First-principles data

Task: estimate the rVV10 result for YCd4O(BO3)3 [Cm].
Answer: cell parameter a 8.009 Å, lattice constant b 15.921 Å, c lattice constant 3.526 Å and β angle 99.89 °

When Re2P (Pnma) is measured, the volume is 13.62 Å³/atom (diffraction).
Task: estimate the GGA-PBE result for Re2P [Pnma, #62].
Answer: mean atomic volume 13.9 A^3/atom

Task: estimate the rev-vdW-DF2 result for LaRu4P12 [Im-3].
Answer: formation energy from the elements -0.72 eV atom⁻¹

As measured, SmRh2 (Fd-3m) has a = 7.537 Å (powder X-ray diffraction at room temperature).
Task: estimate the HSEsol result for SmRh2 [Fd-3m].
Answer: cell parameter a 7.458 Å

In experiments on SrH2 (Pnma), the volume is 14.93 Å³/atom (293 K, diffraction).
Q: What does PET-OMATPES (a learned potential that was trained on r2SCAN), at its own relaxed structure and not DFT's give for cotunnite-type strontium hydride?
A: The mean atomic volume is 14.9 A^3/atom.

Q: What does r2SCANh give for Ag2CrO4 [Pnma] (on the r2SCAN structure)?
A: The calculated E_g^dir is 2.29 eV.

Experiment gives MnCO3 (R-3c) a = 4.74, c = 15.54 Å (rhodochrosite).
Q: What does revPBE+D3 give for rhodochrosite (manganese carbonate) [R-3c, #167] (remark: D3 may have made this false)?
A: The cell parameter a is 4.805 Å and the c lattice constant is 15.576 Å.

Measurements on Mn3O4 (I41/amd) find a saturation moment per atom of 0.267 μB (in a field of 10 kOe).
Q: What does LAK give for Mn3O4 [I41/amd] (remark: in its own antiferromagnetic order)?
A: The net magnetic moment μ is 0.00 μB/atom.